First-principles data

Ba2Cu2PSb (P-6m2) (+2% biaxial strain in the (0001) plane) was studied in DFT (PBEsol), where its lattice parameter a equals 4.434 Å, its unit cell dimension c equals 9.178 Å, its crystallographic density Dx equals 5.892 g/cm^3, its average nearest-neighbour interatomic distance equals 2.824 Å, its minimum first-shell distance around Cu equals 2.560 Å and its maximum distance from Cu to its first-shell neighbors equals 2.560 Å.
TaCaB4C4 (P4/m) was studied in MACE-MPA-0 (machine-learned potential) (remark: without LO-TO splitting), where its highest optical phonon frequency at Γ equals 1325 cm⁻¹.
A sheet of InGaS2 (+3% uniaxial strain in its plane, at right angles to a shortest lattice vector) was studied in PBE0@PBE (remark: doubtful), where its VBM depth below vacuum equals 7.00 eV.
NiAs-type chromium monoselenide (shear strain of +1.8% between the [1-100] and [0001] directions) was studied in DFT (PBE) (remark: not the ground state), where its electronic density of states near the Fermi level (within about 0.2 eV) equals 0.578 states/eV per atom, its electron spin polarization in an energy window around EF equals 36.41 %, its maximum local spin moment equals 3.557 μ_B, its E_strain equals 0.634 meV per atom and its tangential stress equals 0.578 GPa. Experiment gives unstrained CrSe (P63/mmc) an ordered moment of 2.9 μB (powder, for Cr, in the basal plane, neutron diffraction).
Within r²SCAN+rVV10, SiGe (Pmma) ((100) biaxial strain, ε = +1.2%) is found to have an E_strain of 3.823 meV per atom and a mean biaxial stress (tension positive) of 2.362 GPa.
Within DFT (PBEsol), MgS2 (R-3m) is found to have a V/N of 20.2 Å^3/atom.
CuAl (Pm-3m) was studied in WC, where its electronic density of states near the Fermi level (within about 0.2 eV) equals 0.300 states/eV per atom and its mean carrier speed at the Fermi energy equals 8.920 10⁵ m/s.
Within PET-OMat-S (machine-learned potential), AlRuLa2O6 (P4/mmm) is found to have a bulk modulus of 186 GPa.